First-principles data

In experiments on TiO2 (phase not stated), the band gap is 3.2 eV (pure). TiO2 (titanium dioxide) (P3_221, no. 154) was studied in GW (G₀W₀@PBE), where its calculated energy band gap equals 5.64 eV.

Within LDA, the indium gallium aluminum nitride InGaAl2N4 (P-42m, no. 111) ((100)-plane biaxial strain: +4.5%, cell clamped out of plane) is found to have a calculated energy band gap of 1.46 eV.

Sr2ZrTiO6 (P4mm) was studied in PBE, where its calculated energy band gap equals 1.94 eV.

Measurements on GaP (F-43m) find a band gap of 2.25 eV (zincblende, indirect). Within GW (G₀W₀@PBE), GaP (gallium phosphide) is found to have a calculated energy band gap of 2.10 eV.

Within PBE, Pb3Si5C4 (P3m1, no. 156) (same cell size and shape as Sn3Si5C4) is found to have a calculated energy band gap of 0.00 eV.

In4P3As (Cm, no. 8) ((010)-plane biaxial strain: +1%, cell clamped out of plane) was studied in HSE06@PBE, where its calculated energy band gap equals 0.85 eV.

When unstrained ScNbO4 (monoclinic wolframite-type, P2/c) is measured, the band gap is 4.8 eV (powder, UV-vis diffuse reflectance). ScNbO4 (scandium niobate) (P-4m2, no. 115) (same cell size and shape as YNbO4) was studied in GW (G₀W₀@PBE), where its calculated energy band gap equals 2.92 eV.

A two-dimensional crystal of BiSb5Te9 was studied in WC, where its calculated energy band gap equals 0.76 eV.

LiAgIn2S4 (I-4) was studied in LDA, where its calculated energy band gap equals 1.18 eV.

the indium gallium aluminum oxide InGaAl2O6 (Cm, no. 8) (-1.5% (010) biaxial strain) was studied in PBE0@PBE, where its calculated energy band gap equals 5.39 eV.

Within r2SCAN, a sheet of HgGeSe3 is found to have a calculated energy band gap of 0.00 eV.

Within PW91, Ta2WCo9 intermetallic (P-3m1, no. 164) is found to have a calculated energy band gap of 0.00 eV.